compound  symmetry  case  functional  result  experimental value
AlB$_{2}$N$_{3}$  P6$_{3}$mc  -  DD-r2SCANH  calculated lowest direct bandgap 7.423 eV  -
GaAl3N4  R-3m  -2% biaxial strain in the (0001) plane  HSE06  calculated lowest direct bandgap 5.622 eV  Al0.75Ga0.25N (alloy, wurtzite, P63mc): band gap = 5.25 eV (film, 300 K, deep-UV photoluminescence)
BeZnTe$_{2}$  P$\bar{4}$m2  -  LDA  calculated lowest direct bandgap 1.983 eV  -
Na2SrAsF  P4/mmm  -  PBEsol  calculated lowest direct bandgap 0.573 eV  -
LiIBr2  P63/mmc  +2% uniaxial strain along [1-100], other dimensions held  LDA  calculated lowest direct bandgap 0.554 eV  -
YLuO$_{3}$  Pnma  +4.5% isotropic strain within the (001) plane  v2-sregTM  calculated lowest direct bandgap 4.013 eV  -
Na2AlH5  P4/mmm  -  GW (G0W0 from r2SCAN)  calculated lowest direct bandgap 4.878 eV  -
AlSCl  P3m1  uniaxially strained by +1.5% along [1$\bar{1}$00]  HSE06+D3  calculated lowest direct bandgap 5.071 eV; ΔE vs. the undeformed cell 1.315 meV atom⁻¹; uniaxial stress (+ tensile, − compressive) 1.214 GPa  -